Computed values

r²SCAN gives Sc4SiN3 [P63/mmc] a mean atomic volume of 13.2 Å³ per atom. r²SCAN predicts that silver bismuthate (AgBiO3) [R-3] has a mean atomic volume of 14.7 Å³ per atom. As measured, AgBiO3 (R-3) has a volume of 14.81 Å³/atom (diffraction). r²SCAN gives holmium orthotantalate (HoTaO4) [C2/c] a mean atomic volume of 12.1 Å³ per atom. DFT-LDA predicts that NaBa3Ti5Ta3O21 [Cmc2_1] has a mean atomic volume of 12.3 Å³ per atom. HSE gives Ag2HgSiS4 [I-42m] a mean atomic volume of 22.6 Å³ per atom. r²SCAN predicts that Au2SbS2 [C2/m] has a mean atomic volume of 25.4 Å³ per atom. r²SCAN predicts that Ti2Mo4Si5 [Ibam] has a mean atomic volume of 14.4 Å³ per atom. r²SCAN predicts that ZrO2 [P21/m] has a mean atomic volume of 11.8 Å³ per atom. In the lab, ZrO2 (P21/c) shows a volume of 11.70 Å³/atom (diffraction).